GeSe₂, Al_Ge defect in a sheet, doped with 12.5% aluminum
functional: LDA
electron work function: 4.84 eV

AuCuSn2 (space group Pnnm)
functional: MACE-MPA-0 (machine-learned potential)
formation energy per atom: -0.11 eV/atom

monoclinic lutetium scandium titanium oxide (LuScTi₂O₇) (space group C2, No. 5)
functional: PBEsol
bulk modulus B0: 136 GPa

hexagonal diamond Si (space group P63/mmc), (0001) surface, 6.4 Å film, hydrogen-capped
functional: HSE06@PBE
calculated VBM–CBM gap: 1.85 eV
experiment: bulk Si (4-layer polytype, P63/mmc): band gap = 1.2 eV (optical transmission)

2H-CSi (space group P6₃mc, No. 186), (101̄0)-oriented surface, 10.7 Å layer with hydrogen surface passivation
functional: HSE06@PBE
electron affinity (EA): 1.84 eV

ScCl3 (space group R-3), sheet, 2 layers
functional: r2SCAN+D3(BJ)
remark: doubtful
harmonic mean of the directional hole effective masses: 1.267 m_0

aluminum gallium chloride (AlGaCl₆), Pb_Ga defect in a sheet, 1 out of 4
functional: PBE+D3
calculated maximum gap around the Fermi energy: 2.599 eV
calculated energy of the lowest unoccupied state relative to the highest occupied state: 0.144 eV

orthorhombic GeO₈Sn₃ (space group Pmmm, No. 47), Bi_Sn defect (site 3 of 3), 1 out of 6
functional: B3LYP
remark: doubtful
total spin magnetic moment of the cell: 0.250 μ_B
maximum site-projected spin moment: 0.049 μ_B

löllingite-type As₂Ru, Ir_Ru defect, 1 out of 8
functional: r²SCAN
remark: doubtful: the moment doesn't fit the electron count, so bands are partly filled on this k-mesh
total spin magnetic moment of the cell: 0.556 μ_B
maximum site-projected spin moment: 0.123 μ_B

trigonal indium yttrium aluminum nitride (InY₂AlN₄) (space group P3m1, No. 156)
functional: PBEsol
formation energy per atom: -1.06 eV/atom

cubic intermetallic MnZn (space group Pm3̄m, No. 221), (110)-oriented surface, slab thickness = 4.2 Å
functional: LDA
remark: not the ground state
magnetic moment per atom: 1.42 Bohr magnetons per atom

tetragonal intermetallic TaRu₂Al (space group P4/mmm, No. 123), (110)-oriented surface, slab thickness = 6.5 Å
functional: r²SCAN
electron work function: 4.73 eV

trigonal intermetallic IrCuAl₃ (space group P3m1, No. 156)
functional: SevenNet-l3i5 (machine-learned potential)
elastic stiffness coefficient c44: 37.62 GPa
νH: 0.354
polycrystalline longitudinal sound velocity: 5.322 km/s
shear sound speed (polycrystalline): 2.530 km/s
Debye characteristic temperature from elastic data: 340.2 K

hexagonal intermetallic ThCu₂ (space group P6/mmm, No. 191), Arᵢ⁰ defect, 36-atom supercell
functional: r²SCAN
maximum displacement of a host atom from its unrelaxed position: 1.551 Å

cubic magnesium oxide (MgO) (space group Fm3̄m, No. 225), (001)-oriented surface, slab thickness = 12.7 Å
functional: PBE
electron affinity (EA): 1.62 eV
experiment: MgO (Fm-3m): electron affinity = 1 eV

face-centered cubic Pt, V_Pt⁰ defect, 27-atom supercell, elemental reference states
functional: PET-OMat-S (machine-learned potential)
E_f: 0.76 eV
experiment: Pt (Fm-3m): vacancy formation energy = 1.51 eV (monovacancy formation enthalpy)

monoclinic zinc sulfide (ZnS) (space group Cm, No. 8), P_S defect (site 1 of 5), 1 out of 15
functional: PBEsol
calculated maximum gap around the Fermi energy: 1.811 eV
calculated energy of the lowest unoccupied state relative to the highest occupied state: 0.000 eV
experiment: undoped ZnS (β, zincblende, F-43m): band gap = 3.84 eV

trigonal indium molybdenum oxide (In₂MoO₆) (space group P3̄1m, No. 162), V_O⁰ defect, 27-atom supercell
functional: PBEsol
mean outward NN displacement Δr around the defect: -0.254 Å
maximum displacement of a host atom from its unrelaxed position: 0.630 Å

TiTaC2 (space group P4/mmm), (110) surface, 6.6 Å film
functional: optB88-vdW
DOS within ~0.2 eV of EF: 0.269 states/eV per atom

orthorhombic As (space group Cmce, No. 64)
functional: PBEsol+D3(BJ)
DOS within ~0.2 eV of EF: 0.096 states/eV per atom

trigonal scandium indium nitride (Sc₂InN₃) (space group P3̄m1, No. 164)
functional: r²SCAN
volume: 11.8 A^3/atom

rhombohedral CHf₂O (space group R3̄m, No. 166), N_C defect, doped with 25% nitrogen
functional: PBE
DOS within ~0.4 eV of EF: 0.268 states/eV per atom

trigonal BrPZn₂ (space group P3m1, No. 156), 2D sheet, 4-layer slab
functional: HSE06
remark: doubtful
ionization potential (IP): 4.26 eV

cubic zinc nickel oxide (ZnNi₂O₄) (space group Fd3̄m, No. 227)
functional: r²SCAN
remark: doubtful: it includes the strain energy of another functional's geometry
formation energy per atom: -1.26 eV/atom

tetragonal beryllium oxide (BeO) (space group P4₂/mnm, No. 136), (001)-oriented surface, slab thickness = 6.7 Å
functional: RPBE+D3
ionization potential (IP): 6.46 eV

1T-Te₂Ti, Sb_Te defect, 1 out of 18
functional: PBE+D3(BJ)
substitutional energy: 0.96 eV

tetragonal C₂N₃Ti₅ (space group I4/mmm, No. 139)
functional: GFN1-xTB (tight binding)
elastic stiffness coefficient c44: 124.8 GPa

trigonal MgSSeZn (space group P3m1, No. 156)
functional: PET-OMAD-S (machine-learned potential)
bulk modulus B0: 57 GPa

MgZn2S3 (space group Cc), (010) surface, 17.2 Å film
functional: HSE06@PBE
ionization potential (IP): 6.84 eV

Li8Ag4Bi3Sb (space group P-43m)
functional: r²SCAN
remark: doubtful: the cell and its end members may not have kept one structure
ΔE_mix vs. F4̄3m Li₂AgBi and F4̄3m Li₂AgSb: 1.257 meV per atom

orthorhombic CGeSi₂ (space group Pmn2₁, No. 31), (110)-oriented surface, slab thickness = 9.2 Å
functional: PBEsol
DOS within ~0.2 eV of EF: 0.234 states/eV per atom

δ-HfN
functional: r²SCAN
νH: 0.258
polycrystalline longitudinal sound velocity: 6.097 km/s
shear sound speed (polycrystalline): 3.484 km/s
Debye characteristic temperature from elastic data: 510.9 K
experiment: Poisson's ratio = 0.25 (cubic), Debye temperature = 291 K (NaCl type, 298 K, diffraction, X-ray Debye-Waller factors)